{"compound": "TiPdGe", "space_group": "P6̄2m", "method": "DFT (LDA)", "computed band gap [eV]": 0.00}
{"compound": "MgZn₅O₆", "space_group": "Cm", "method": "HSE06@PBE", "computed band gap [eV]": 2.81}
{"compound": "ZrTiO₄", "space_group": "Cmmm", "system": "[100] axis strained uniaxially by +2%", "experiment": "unstrained ZrTiO4 (alloy, Pbcn): band gap = 3.65 eV (diffuse reflectance at room temperature)", "method": "LAK", "computed band gap [eV]": 2.51}
{"compound": "Mo2SeTe3", "space_group": "P3m1", "system": "+1.5% uniaxial strain along [11-20]", "method": "LDA (VWN)", "computed band gap [eV]": 0.52}
{"compound": "ZnSiN₂", "space_group": "R3̄m", "method": "DFT-PBE", "computed band gap [eV]": 2.32}
{"compound": "KBa₄Sb₃O", "space_group": "I4/mcm", "system": "[001] axis strained uniaxially by +1%", "method": "DFT-PBE", "computed band gap [eV]": 1.01}
{"compound": "hexagonal La2O3", "space_group": "P-3m1", "experiment": "band gap = 5.5 eV", "method": "HSE03", "computed band gap [eV]": 5.12}
{"compound": "diamond cubic Si", "experiment": "band gap = 1.12 eV (cubic, 298 K)", "method": "hybrid DFT (HSE06)", "computed band gap [eV]": 1.16}
{"compound": "rhombohedral GeSe", "space_group": "R3m", "experiment": "GeSe (Pnma): band gap = 1.13 eV (single crystal, room-temperature absorption)", "method": "GW (G₀W₀@PBE)", "remark": "doubtful: the step to a band edge, which was taken from another method's bands, may not hold here", "computed band gap [eV]": 0.22}
{"compound": "SnSi₅C₆", "space_group": "P3m1", "system": "biaxially strained by +1.2% in the (0001) plane", "method": "PBE+D3", "computed band gap [eV]": 1.03}
{"compound": "Li₄SiO₄", "space_group": "Cmcm", "method": "PBE0@PBE", "computed band gap [eV]": 8.01}
{"compound": "cubic SrZrO₃", "space_group": "Pm3̄m", "system": "biaxially strained by +2% in the (111) plane", "method": "AM05", "computed band gap [eV]": 3.00}
{"compound": "half-Heusler ZrPtSn", "method": "MS2", "computed band gap [eV]": 1.01}
{"compound": "Hf₂ZrGeSi₂N₈", "space_group": "C2", "method": "HSE06@PBE", "computed band gap [eV]": 2.97}
{"compound": "SrMgOTe", "space_group": "Cmcm", "method": "DFT-PBE", "computed band gap [eV]": 1.68}
{"compound": "HfTiCu₂Ge₂", "space_group": "Cmmm", "method": "DFT (r2SCAN)", "computed band gap [eV]": 0.00}